{"compound": "CoMnN2", "space_group": "R-3m", "method": "r²SCAN+DMFT at 600 K", "smaller of the magnetic-ion shares of the valence and conduction band edge states in DMFT, taken as 0 when no gap exists or a wide band sets it [%]": 0.00}
{"compound": "Li4Ni3Sn5O16", "space_group": "P1", "method": "r²SCAN+U", "theoretical density [g/cc]": 5.73, "energy relative to the most stable decomposition products [meV per atom]": 19}
{"compound": "Y2CSe", "space_group": "P63/mmc", "method": "r2SCAN", "compression modulus [GPa]": 104}
{"compound": "KCu2TaSe4", "space_group": "Ama2", "method": "r²SCANh", "calculated lowest direct bandgap [eV]": 2.54, "theoretical density [g/cc]": 5.22, "energy relative to the most stable decomposition products [meV per atom]": 0}
{"compound": "Ag2HgGeSe3S", "space_group": "Cm", "method": "r²SCAN+rVV10", "net magnetization [μ_B/atom]": 0.00}
{"compound": "C15 HfW2", "method": "r2SCAN", "theoretical density [g/cc]": 16.62, "energy relative to the most stable decomposition products [meV per atom]": -166, "crystal binding energy relative to isolated atoms [eV atom⁻¹]": 7.60, "DOS at the Fermi level [per eV per atom]": 0.36, "experimental value": "density 17.03 g/cm³ (Cu2Mg type)"}
{"compound": "Ca4Se3Cl2", "space_group": "C2/m", "method": "r²SCAN+rVV10", "ΔH_f [eV atom⁻¹]": -2.44}
{"compound": "Ag2HgSiTe2S2", "space_group": "C2", "method": "HSE06", "calculated lowest direct bandgap [eV]": 1.20, "calculated energy gap including spin-orbit interaction [eV]": 1.06}
{"compound": "Sr3Ni7N4", "space_group": "Immm", "method": "r2SCAN", "lowest optical phonon frequency ω_opt(Γ) [1/cm]": -52, "highest Γ-point phonon frequency without LO–TO splitting [1/cm]": 893}
{"compound": "La2Zr2O7 pyrochlore", "system": "pH: 7", "method": "a Pourbaix diagram (r²SCAN, with tabulated energies of ions and oxides)", "Gibbs free energy relative to the stable Pourbaix phases at 1.23 V and pH 7 [eV atom⁻¹]": 0.11, "dissolved plus gaseous atom fraction on an O- and H-free basis (pH = 7, E = 1.23 V) [%]": 50, "volume ratio of oxygen-containing solid products to the parent phase at pH 7 and 1.23 V": 0.4}
{"compound": "Y3GeN2", "space_group": "P63/mmc", "method": "r²SCAN+rVV10", "ΔH_f [eV atom⁻¹]": -1.59}
{"compound": "IrSn2", "space_group": "Fm-3m", "method": "r2SCAN", "ΔH_f [eV atom⁻¹]": -0.30}
{"compound": "MgSiAsP", "space_group": "I212121", "system": "(013) facet", "method": "r²SCAN+rVV10", "γ_surf [J/m2]": 0.97}
{"compound": "Ca3BN3", "space_group": "P4/mmm", "method": "the RPA on formation and cohesion (on r²SCAN's orbitals)", "E_coh (RPA) [eV atom⁻¹]": 4.67, "formation energy in the random phase approximation [eV atom⁻¹]": -1.15}
{"compound": "NaPd3H2", "space_group": "Cmmm", "method": "the RPA on the volume (on PBEsol's orbitals)", "equilibrium volume V_0 within the random phase approximation (RPA) [Å³/atom]": 11.28}
{"compound": "Mg2VN3", "space_group": "Cmc21", "method": "r²SCANh", "ΔH_f [eV atom⁻¹]": -1.18}
{"compound": "TiRhAs", "space_group": "Pnma", "method": "r²SCAN+rVV10", "theoretical density [g/cc]": 8.44, "energy relative to the most stable decomposition products [meV per atom]": 29, "crystal binding energy relative to isolated atoms [eV atom⁻¹]": 5.57, "DOS at the Fermi level [per eV per atom]": 0.14}
{"compound": "BiGeTe3", "space_group": "P-31m", "method": "r²SCAN+D4", "shear modulus [GPa]": 12, "modulus of elasticity [GPa]": 30}
{"compound": "Y3AlO6", "space_group": "Cmc21", "method": "diffusion Monte Carlo on cohesion (with LDA's fixed nodes, against r²SCAN)", "diffusion Monte Carlo correction to the cohesive energy [eV atom⁻¹]": 0.14}
{"compound": "In2Nb3S6", "space_group": "P-62m", "method": "PBEsol+DMFT at 600 K with a fixed double counting, paramagnetic", "energy gap from paramagnetic DMFT [eV]": 0.0, "effective mass enhancement from dynamical mean-field theory": 1.09, "γ per formula unit (DMFT) [mJ/(mol K²)]": 16.9, "DMFT instantaneous local magnetic moment [Bohr magnetons]": 1.692, "local magnetic moment at long times in dynamical mean-field theory [Bohr magnetons]": 0.16}
{"compound": "Mn2SiB2", "space_group": "P4/mbm", "method": "r2SCAN", "theoretical density [g/cc]": 5.99, "energy relative to the most stable decomposition products [meV per atom]": 93, "crystal binding energy relative to isolated atoms [eV atom⁻¹]": 4.98, "DOS at the Fermi level [per eV per atom]": 0.25}
{"compound": "NaB3S5", "space_group": "P1", "method": "r²SCAN+rVV10", "theoretical density [g/cc]": 2.14, "energy relative to the most stable decomposition products [meV per atom]": 20, "crystal binding energy relative to isolated atoms [eV atom⁻¹]": 4.61}
{"compound": "FeCoSi", "space_group": "Pnma", "system": "double counting: fixed, bands: pbesol, kelvin: 600", "method": "PBEsol+DMFT at 600 K with a fixed double counting", "smaller of the magnetic-ion shares of the valence and conduction band edge states in DMFT, taken as 0 when no gap exists or a wide band sets it [%]": 0.00}
{"compound": "BaTh(PO4)2", "space_group": "C2/c", "method": "r²SCAN0", "average volume per atom [Å³/atom]": 13.4}